Simulation summary

Formula; Symmetry; System; Method; Remark; Result; observed
GeSi₃TaTi₃; Pmm2; (001) in-plane biaxial strain of +2.4%, no out-of-plane cell relaxation; MACE-MPA-0 (machine-learned potential); -; "strain energy 13.02 meV per atom; mean in-plane normal stress in the tension-positive convention 5.325 GPa"; -
CrN₃NbTi; P3m1; +2% isotropic strain within the (112̄0) plane; DFT (PBEsol); -; relative change in the (112̄0) interplanar spacing -1.387 %; -
HfNNbO₃; P2₁; -; DFT (PBEsol); doubtful; conduction-band effective mass 2.05 m_0; -
HfNbO₄; P4̄m2; -; MACE-MPA-0 (machine-learned potential); -; lowest zone-center optical phonon frequency (negative if imaginary) 60.47 cm⁻¹; -
VSnSe4; -; sheet; DFT (PBEsol); -; "a 3.457 angstrom; lattice parameter b 6.584 angstrom; ⟨dNN⟩ 2.517 angstrom; height difference Δz between the highest and lowest atoms 3.127 angstrom"; -
AlBiO₃; R3m; at a pressure of 7.5 GPa; DFT (PBEsol); -; calculated bandgap 2.39 eV; -
S₈Sn₃Zr; R3̄m; uniaxial [0001] strain of +1.6%, laterally clamped; DFT (PBE); without LO-TO splitting; top zone-centre optical mode 312 cm⁻¹; -
Cr₂O₄Zn; I4₁/amd; -; PET-OMat-S (machine-learned potential); "doubtful; without LO-TO splitting"; top zone-centre optical mode 647 cm⁻¹; Cr2O4Zn (cubic normal spinel, Fd-3m): highest zone-centre phonon = 684 cm⁻¹ (powder, 300 K, Raman)
Ga₅N₆Y; P3m1; -; DFT (PBE); -; hole eff. mass (directional harmonic avg.) 0.618 m_0; -
Al₂AsB₂N₃; P3m1; -; PET-OMAD-S (machine-learned potential); doubtful: it includes the strain energy of another functional's geometry; heat of formation -0.70 eV atom⁻¹; -
Mg₅O₆Zn; P2/m; ε_[001] = -2.4%, uniaxial; DFT (PBE); -; "strain energy 5.512 meV per atom; longitudinal stress in uniaxial tension (+) or compression (−) -7.347 GPa"; -
ordered Si₀.₅Ge₂.₅N₄; Pm; +3% isotropic strain within the (001) plane; DFT (PBEsol); -; mean atomic volume 12.4 Å³/atom; -
ordered Ga₀.₂₅Al₀.₇₅N; P3m1; -; mBJ; -; calculated bandgap 4.39 eV; Ga0.25Al0.75N (alloy, P63mc): band gap = 5.2 eV (film, doped, 295 K, photoluminescence)
GeTe; -; sheet; revPBE; doubtful; conduction-band effective mass 0.11 m_0; -
IrNiSi₂V₂; R3m; -; PET-OMat-S (machine-learned potential); -; bulk modulus 160 GPa; -
Cd₆S₅Se; P3m1; -; DFT (PBE); -; "crystallographic density Dx 4.777 g/cm^3; ⟨dNN⟩ 2.570 angstrom; a 4.215 angstrom; unit-cell edge length c 20.65 angstrom; ⟨dNN⟩ (Cd site, 4-fold coordination) 2.582 angstrom"; -
FeKO₆Ti₂; P4/mmm; -; optB88-vdW; doubtful: it includes the strain energy of another functional's geometry; heat of formation -2.38 eV atom⁻¹; -
Au₃Cu₄; Imm2; -2% isotropic strain within the (001) plane; EAM (force field); doubtful: it relaxed to a cell whose proportions differ from the given one's by over 8%; "strain energy 6.240 meV per atom; mean in-plane normal stress in the tension-positive convention -3.515 GPa"; -
ordered SrHf₀.₅Ti₀.₅O₃; P4/mmm; -; revTPSS; doubtful; hole eff. mass (directional harmonic avg.) 1.228 m_0; -
L12 Au₃Ni; -; -; SevenNet-l3i5 (machine-learned potential); -; heat of formation 0.07 eV atom⁻¹; -
ordered Hf₀.₅Zr₀.₅S₂; C2/m; -; PBE+D3(BJ); doubtful; conduction-band effective mass 0.56 m_0; -
ordered InSe₀.₅S₀.₅; Pmn2₁; -; DFT (PBE); without LO-TO splitting; top zone-centre optical mode 291 cm⁻¹; -
gamma-O₃W; -; -1.6% isotropic strain within the (001) plane; DFT (PBE); -; hole eff. mass (directional harmonic avg.) 1.804 m_0; -
Al₂C₂Ti₃Y₃; P4mm; +1.5% isotropic strain within the (100) plane; DFT (PBE); -; mean atomic volume 19.2 Å³/atom; -
NiO₆Ti₂Zn; R3; -; DFT (PBEsol); -; mean atomic volume 10.0 Å³/atom; -
Hf₂O₈TaTi; Pmm2; -; r2SCAN meta-GGA; -; highest spin moment of any atom 0.536 Bohr magnetons; -
Sb₅Sn₃; P4mm; -; DFT (PBE); -; mean atomic volume 30.4 Å³/atom; -
Sb₂SeTe₂; -; sheet, biaxial in-plane strain ε = +2%; PBE+D3(BJ); -; calculated direct band gap 0.910 eV; -
AuGeLu; P6₃mc; ε_[0001] = +0.5%, uniaxial; DFT (PBE); -; mean transverse normal strain -0.102 %; -
HfO₆Sr₂Ta; P4/mmm; -; DFT (PBE); -; mean atomic volume 13.8 Å³/atom; -
CuGaSe₄Zn₂; R3m; +2% isotropic strain within the (0001) plane; MACE-MPA-0 (machine-learned potential); -; "strain energy 5.700 meV per atom; mean in-plane normal stress in the tension-positive convention 1.861 GPa"; -
Bi₂FeMnO₆; R3; +2% isotropic strain within the (0001) plane; DFT (PBEsol); -; calculated bandgap 0.00 eV; -